Computed values

Calculations on ScCrH2 [Pmmm] (+1% uniaxial strain along [001]) with DFT (PBEsol) yield a volume per atom of 10.0 A^3/atom. Calculations on Mo4InSe8 [F-43m] (-1.5% uniaxial strain along [110]) with PET-OMat-S (machine-learned potential) yield a volume per atom of 21.6 A^3/atom. Calculations on Ge3Ga2Se6 [R3m] with DFT (LDA) yield a volume per atom of 21.7 A^3/atom. Calculations on ZrN [P6_3/mmc] (-2% uniaxial strain along [1-100]) with DFT (r2SCAN) yield a volume per atom of 11.9 A^3/atom. As measured, unstrained ZrN (Fm-3m) has a volume of 11.99 Å³/atom (diffraction). With DFT (PBEsol), we obtain for SnSi3C4 [P-43m] (+0.5% biaxial strain in the (111) plane) a volume per atom of 11.7 A^3/atom. With SevenNet-0 (machine-learned potential), we obtain for CuPbAs [P4_2/mmc] a volume per atom of 27.5 A^3/atom. With DFT (PBEsol), we obtain for Ge3SiO8 [Cmmm] a volume per atom of 9.0 A^3/atom. Calculations on Ga5NP2As2 [R3m] with GFN1-xTB (tight binding) yield a volume per atom of 21.2 A^3/atom. With DFT (PBEsol), we obtain for rock-salt HfC [Fm-3m] a volume per atom of 12.2 A^3/atom. Calculations on Al2Mo [P-3m1] with EAM (force field) (remark: doubtful) yield a volume per atom of 17.7 A^3/atom. Calculations on SnTiC2 [R-3m] with DFT (PBE) yield a volume per atom of 12.1 A^3/atom. With DFT (r2SCAN), we obtain for NbTiMoN3 [Amm2] a volume per atom of 10.2 A^3/atom. Calculations on CoFePtNi [Pmmm] with DFT (PBE) yield a volume per atom of 12.4 A^3/atom. Calculations on HgZn4S5 [R3m] (+1% uniaxial strain along [1-100]) with Stillinger-Weber (force field) yield a volume per atom of 20.9 A^3/atom. Calculations on SnSiO4 [C2] (at 4.5 GPa) with DFT (PBE) yield a volume per atom of 15.5 A^3/atom. Calculations on Pd4GeSn [P-6m2] with DFT (PBE) yield a volume per atom of 16.6 A^3/atom.